Simulation summary

## MgSnSe2 (P-3m1)
GGA-PBEsol results
energy of formation: -0.78 eV per atom

## TaNb<sub>4</sub> (P-1, triclinic)
BEEF-vdW results
density of states within about 0.4 eV of the Fermi level: 1.452 states/eV per atom

## CuAl (Pm-3m, cubic), +1.6% biaxial strain in the (001) plane
DFT-LDA results
remark: without LO-TO splitting
top optical phonon: 264 cm⁻¹

## zinc metavanadate (C2, monoclinic)
AM05 results
calculated band gap: 2.56 eV
expt.: ZnV2O6 (C2/m): band gap = 2.09 eV (powder, diffuse reflectance)

## AsSe<sub>2</sub> (P2<sub>1</sub>, monoclinic)
DD-r2SCANH results
calculated band gap: 1.31 eV

## Ti<sub>4</sub>ZnInC<sub>2</sub> (P-6m2, hexagonal)
SOGGA results
volume: 14.0 Å³ per atom

## Cd5ZnSe3STe2 (Cm)
Stillinger-Weber (force field) results
volume: 28.3 Å³ per atom

## SrRuTeO<sub>6</sub> (P312, trigonal), at 10 GPa
r2SCAN+D3(BJ) results
largest spin moment on one atom: 1.272 μB

## Hf<sub>2</sub>Ru (I4/mmm, tetragonal)
GGA-PBEsol results
resistivity from phonons at 300 K (in the basal plane): 18.45 μΩ cm
resistivity from phonons at 300 K (along c): 47.12 μΩ cm
electron-phonon coupling constant λ: 0.434
electrons' mean free path at 300 K: 4.863 nm

## chalcopyrite zinc germanium phosphide, -0.5% biaxial strain in the (110) plane
GGA-PBEsol results
volume: 19.6 Å³ per atom
expt.: unstrained ZnGeP2 (I-42d): volume = 20.05 Å³/atom (diffraction)

## PtPdTe<sub>4</sub> (P2<sub>1</sub>/c, monoclinic)
PBEsol+DMFT results
largest lasting moment of a d shell in the paramagnet: 0.032 μB
largest instantaneous moment of a d shell: 0.758 μB
mass enhancement of the quasiparticles: 1.013

## YInSe<sub>3</sub> (P2<sub>1</sub>/m, monoclinic)
r2SCAN meta-GGA results
bulk modulus: 25 GPa

## Cs<sub>2</sub>Li<sub>3</sub>I<sub>5</sub> (C2/m, monoclinic), at 4 GPa
HSE06 hybrid DFT results
calculated smallest direct gap: 5.109 eV

## calcium nitride (P6<sub>3</sub>/mmc, hexagonal)
GGA-PBEsol results
volume: 18.7 Å³ per atom

## K2ThBr6 (P-31m), +2% [11-20] uniaxial strain
HSE06+D3(BJ) results
volume: 37.9 Å³ per atom

## MgPb<sub>3</sub>S<sub>4</sub> (P3m1, trigonal)
GGA-PBEsol results
remark: without LO-TO splitting
top optical phonon: 329 cm⁻¹

## gallium nitride (R3m, rhombohedral)
r2SCAN meta-GGA results
lattice constant a: 3.181 Å
lattice constant c: 38.92 Å
density: 6.113 g/cm³
mean distance to the nearest neighbour: 1.947 Å
shortest distance from Ga to its first shell of neighbours: 1.946 Å
longest distance from Ga to its first shell of neighbours: 1.951 Å
expt.: GaN (P63mc): density = 6.095 g/cm³

## Sr3CdS4 (Pm-3m)
r2SCAN meta-GGA results
volume: 25.9 Å³ per atom

## Y<sub>2</sub>Ru<sub>3</sub>Ni (R-3m, rhombohedral), on the lattice of Sc2Ru3Ni
r2SCAN meta-GGA results
calculated band gap: 0.00 eV

## SrAuZn2Sn (I4mm)
HSE06 hybrid DFT results
energy of formation: -0.45 eV per atom

## Hf2Se4BrCl3 (P1)
PET-OMAD-S+D3(BJ) (machine-learned potential) results
bulk modulus: 32 GPa

## In<sub>4</sub>Te<sub>3</sub>N (Pm-3m, cubic)
r2SCAN meta-GGA results
energy of formation: 0.23 eV per atom

## CsClF<sub>6</sub> (R-3m, rhombohedral), +1% uniaxial strain along [11-20]
r2SCAN meta-GGA results
remark: doubtful: two programs disagree under PBEsol
volume: 18.0 Å³ per atom

## MgHgSi<sub>2</sub>As<sub>4</sub> (I-4, tetragonal)
r2SCAN meta-GGA results
elastic constant C13: 53.94 GPa
elastic constant C33: 87.17 GPa
elastic constant C44: 46.15 GPa
Poisson's ratio (Hill average): 0.286
longitudinal speed of sound in a polycrystal: 4.701 km/s
transverse speed of sound in a polycrystal: 2.574 km/s